## alpha-magnesium chloride (R3̄m), isolated sheet, 3 layers thick
LDA results
calculated smallest direct gap: 5.541 eV
measured: bulk MgCl2 (R-3m): band gap = 7.5 eV (estimated from Cl K X-ray emission and absorption spectra)